Task: estimate the PBEsol+D3(BJ) result for a neutral Ge-on-Si antisite defect in tetragonal ordered Ge0.5Si0.5O2 (P-421m, #113) (24-atom supercell, referenced to the pure elements) (remark: doubtful: it includes the strain energy of another functional's geometry).
Answer: defect formation energy 3.0 eV

Task: estimate the PBEsol result for CuAu-type In0.5Ga0.5P (remark: doubtful).
Answer: shear modulus (Hill average) 40.41 GPa, Young's modulus (Hill average) 103.9 GPa, Poisson's ratio (Hill average) 0.286, longitudinal speed of sound in a polycrystal 5.455 km/s, transverse speed of sound in a polycrystal 2.987 km/s and elastic Debye temperature 350.8 K

Q: What does PBE give for the (11-20) surface of Mo2N (R-3m) (7.3 Å film)?
A: The mean distance to the nearest neighbour is 2.055 Å, the distance between the film's outermost nuclei is 6.229 Å and the shortest distance between two atoms is 1.950 Å.

Task: estimate the PBEsol result for a 2D slab of WMoS3Te (remark: doubtful).
Answer: electron affinity 4.3 eV

Task: estimate the EAM (force field) result for orthorhombic ordered W0.6Mo0.4 (Fmmm, #69).
Answer: volume 16 Å³/atom

Q: What does r2SCAN give for chalcopyrite CuAlSe2?
A: The volume is 22 Å³/atom.
Experiment gives CuAlSe2 (I-42d) a volume of 21.54 Å³/atom (diffraction).

Task: estimate the r2SCAN result for the orthorhombic SrTaNO2(010) surface (Pmc21, #26) (17.2 Å thin film) (remark: doubtful: it includes the strain energy of another functional's geometry).
Answer: surface energy 1.9 J/m2

Task: estimate the r2SCAN result for the rhombohedral In5N2P3(11-20) surface (R3m, #160) (5.8 Å thin film).
Answer: ionization energy 5.2 eV